Calculated properties

Formula, Space group, System, Theory, Remark, top zone-centre optical mode [cm^-1], measured
purple plague (AuAl2), -, under biaxial strain of -1% in the (111) plane, r2SCAN meta-GGA, without LO-TO splitting, 270, -
Sc3MgGa2, "P4/mmm, no. 123", fixed Sc3ZnGa2 cell, PET-OMAD-S (machine-learned potential), without LO-TO splitting, 301, -
SrCa2LaNi, "P4/mmm, no. 123", -, PET-OMat-S (machine-learned potential), without LO-TO splitting, 186, -
Mo3Cu, P2/m, on the lattice of Mo3Ag, PET-OMat-S (machine-learned potential), without LO-TO splitting, 197, -
Fe2Pt3Co, "C2/m, no. 12", -, r2SCAN meta-GGA, without LO-TO splitting, 246, -
Mg6TiO8, Fm-3m, "+1.5% uniaxial strain along [001], other dimensions held", HSE06 hybrid DFT, without LO-TO splitting, 680, -
Ti2N, "R-3m, no. 166", fixed Mo2N cell, HSE06 hybrid DFT, without LO-TO splitting, 678, -
Mo6AgNi, "Pm-3, no. 200", -, HSE06 hybrid DFT, without LO-TO splitting, 260, -
MgThBr6, "C2/m, no. 12", -, r²SCAN+D3(BJ), without LO-TO splitting, 251, -
KIrTe2, "P-3m1, no. 164", -, r2SCAN meta-GGA, without LO-TO splitting, 179, -
ordered Sn0.5Ge0.25Si0.25, "Pmm2, no. 25", -, GFN1-xTB (tight binding), without LO-TO splitting, 345, -
Mg2Zn2S3Te, Amm2, at 3 GPa, PET-OMat-S (machine-learned potential), without LO-TO splitting, 398, -
HfTaPt4, "Pmmm, no. 47", -, HSE06 hybrid DFT, without LO-TO splitting, 184, -
ordered EuHf0.5Zr0.5P2, "P2/m, no. 10", -, HSE06 hybrid DFT, not the ground state; without LO-TO splitting, 324, -
CuAl3As2Te2, "P-4m2, no. 115", fixed CuGa3As2Te2 cell, DFT (PBEsol), without LO-TO splitting, 370, -
Y2ScNa3O6, C2/m, -, MACE-MPA-0 (machine-learned potential), without LO-TO splitting, 484, -
Ti2VMoN4, "P-6m2, no. 187", -, DFT (PBEsol), without LO-TO splitting, 636, -
AgHg2BSe4, "I-4, no. 82", under biaxial strain of +1.6% in the (001) plane, optPBE-vdW, without LO-TO splitting, 491, -
Si3Sb4, "Fd-3m, no. 227", -, PET-MAD-S 1.6 (machine-learned potential), without LO-TO splitting, 313, -
RbMgAgTe2, I-4m2, -, PET-OMat-S (machine-learned potential), without LO-TO splitting, 243, -
Sc2SSe2, "Immm, no. 71", -, PET-MAD-S 1.6+D3(BJ) (machine-learned potential), without LO-TO splitting, 294, -
GaN, R3m, at 5 GPa, DFT (PBEsol), without LO-TO splitting, 724, GaN (F-43m) at ambient pressure: highest zone-centre phonon = 552 cm⁻¹
Y2AgSi, Fm-3m, -, WC, without LO-TO splitting, 230, -
Hg2ZnSe3, P3m1, at 4 GPa, CHGNet 0.3.0 (machine-learned potential), doubtful: it relaxed to a cell whose proportions differ from the given one's by over 8%; without LO-TO splitting, 205, -